Simulation summary

Cs2CoUO6 in Immm / r2SCAN+U / formation energy: -2.3 eV per atom
MgAl2GeN4 in Pmn21 / DD-r2SCANH with spin-orbit coupling / excess of the least direct gap over the band gap by DD-r2SCANH: 0.00 eV
AsGaGe6 in I-42m, temperature: 300 / r2SCAN / lattice thermal conductivity along c at 300 K by the Boltzmann equation in r2SCAN: 33.33 W/(m K) / rise in the lattice thermal conductivity in r2SCAN at 300 K with one isotope of each element: 8.0 %
(110) Se8SrTaTiTl5 surface in P2, another cut / r2SCAN+rVV10 / surface energy: 0.3 J/m²
Bi8Cu2LiSb in P3m1 / r2SCAN+rVV10 / formation energy: 0.0 eV per atom
HfNbWO6(AsO4) in P2 / r2SCAN+rVV10 / volume: 13 Å³ per atom
InN2Y3 in P63/mmc / r2SCAN with the coupling to phonons / Sommerfeld coefficient γ in r2SCAN, with any correction for spin-orbit coupling: 7.50 mJ/(mol K²)
Co25Ta4 in I-43m / r2SCAN / volume: 12 Å³ per atom
HfN3Y2 in C2/m / r2SCAN / contrast of the reflectance between polarisations at 633 nm: 14 points / mean ε2 of the transitions between bands from 800 to 2500 nm: 2.5 / mean absorption of a small sphere in water from 700 to 1350 nm: 29.6 μm² per μm³ / mean absorption of a small sphere in water from 400 to 700 nm: 16.2 μm² per μm³
ScSiTe3 in R-3 / Meep, on r2SCAN with the gap of HSE06 / wire-grid extinction ratio at 365 nm: 18.4 dB / wire-grid transmittance at 365 nm: 72 %
CaAu2 in Fd-3m / r2SCAN / volume: 21 Å³ per atom; vs experiment: CaAu2 (Imma): volume 21.88 Å³/atom (diffraction)
Ba2CsFGeO4 in I4/mcm / HSE06 / theoretical band gap: 5.7 eV